Simulation summary

Within PBEsol, Hg₄Ag (space group I4/m) is found to have a formation energy of 0.05 eV per atom.
V3TeSe5 (space group Cm) was studied in HSE06+D3(BJ) (remark: doubtful: it includes the strain energy of another functional's geometry), where its formation energy equals -0.71 eV per atom.
Au₂SiO₃ (space group P2₁/m) was studied in rev-vdW-DF2 (remark: doubtful), where its hole mass (harmonic mean over directions) equals 1.499 m_e.
HfTi₂Zn₂Al₂ (space group C2/m) was studied in PBEsol, where its calculated band gap equals 0.00 eV.
HfNbS₂Te₂ (space group P3m1) was studied in LDA, where its density of states within about 0.2 eV of the Fermi level equals 0.621 states/eV per atom.
Within PBEsol, TiCo₂Ge (space group P4/mmm) is found to have a volume of 12.2 Å³ per atom.
Within PBEsol, Li₂Sn₃SiTe₆ (space group C2/m) is found to have a volume of 26.6 Å³ per atom.
Fe₇Al (space group I4/mmm) (+1.2% isotropic strain within the (001) plane) was studied in PBEsol, where its volume equals 11.2 Å³ per atom.
Within r²SCAN+rVV10, Nb₂WReTe₈ (space group Pmm2) is found to have a volume of 26.3 Å³ per atom.
Within PBEsol, CaPdGa (space group P2₁/c) is found to have a lowest optical phonon at the zone centre (negative if imaginary) of 36.50 cm⁻¹.
Within PET-OMat-S (machine-learned potential), Pt₃Ni₄ (space group C2/m) is found to have a lowest optical phonon at the zone centre (negative if imaginary) of 95.96 cm⁻¹.
1T-MoS₂ (under 2 GPa) was studied in r²SCAN+D3(BJ), where its lattice constant a equals 3.200 Å, its lattice constant c equals 5.748 Å, its density equals 5.214 g/cm³, its mean distance to the nearest neighbour equals 2.408 Å, its shortest distance from Mo to its first shell of neighbours equals 2.408 Å and its longest distance from Mo to its first shell of neighbours equals 2.408 Å. As measured, MoS2 (P-3m1) at ambient pressure has a = 3.19, c = 5.945 Å (single crystal, 293 K, single-crystal X-ray diffraction). As measured, MoS2 (molybdenite, P63/mmc) at ambient pressure has a density of 4.92 g/cm³.